Simulation summary

ZrRuCoGa (space group F-43m)
functional: DFT-PBEsol
bulk modulus B: 200 GPa

LaScIn2O6 (space group R-3)
functional: SevenNet-l3i5 (machine-learned potential)
remark: without LO-TO splitting
highest Γ-point phonon frequency: 554 cm⁻¹

CsRbPb2I6 (space group Pmn21)
functional: DSH
calculated band gap Eg: 3.7 eV

Ca6AgAuSn4 (space group I4/mmm)
functional: PET-OMat-S (machine-learned potential)
volume per atom: 27 Å3/atom

Ni2In (space group Fd-3m)
functional: DFT (LDA)
electronic DOS in a window of about ±0.2 eV centered on the Fermi energy: 1.212 states/eV per atom

Fe2O3 (space group R-3c)
functional: PET-OMat-S (machine-learned potential)
volume per atom: 11 Å3/atom
measured: volume 10.09 Å³/atom (diffraction)

MgPb2S2Se (space group I4/mmm)
functional: DFT (r2SCAN)
volume per atom: 25 Å3/atom

Sr2YAlAg2Se6 (space group Cm)
functional: SevenNet-l3i5 (machine-learned potential)
bulk modulus B: 51 GPa

Y2GeMoO8 (space group I-4)
functional: mBJ
calculated band gap Eg: 3.2 eV

Ti4FeNi (space group P4/mmm)
functional: PET-OMat-S (machine-learned potential)
formation energy: -0.3 eV/atom

MgPbSn4Se3S3 (space group P2/m)
functional: MACE-MPA-0 (machine-learned potential)
formation energy: -0.6 eV/atom

MoSnPt2Se8 (space group P2/m)
functional: rMS-RPBEl
remark: doubtful: it includes the strain energy of another functional's geometry
formation energy: -0.2 eV/atom

Cu2ZnGeTe3S (space group Cm), +2.4% uniaxial strain parallel to [010]
functional: DFT-PBEsol
minimum optical phonon frequency ω_min at the Γ point (imaginary modes negative): 55.65 cm⁻¹

Bi4Te3O4 (space group Amm2)
functional: SCAN+rVV10
electronic DOS in a window of about ±0.4 eV centered on the Fermi energy: 0.177 states/eV per atom

Mg7In (space group P-6m2)
functional: DFT (LDA)
electronic DOS in a window of about ±0.2 eV centered on the Fermi energy: 0.412 states/eV per atom

Sr2Ag2NiO2Se2 (space group I4/mmm)
functional: DFT-PBEsol
volume per atom: 17 Å3/atom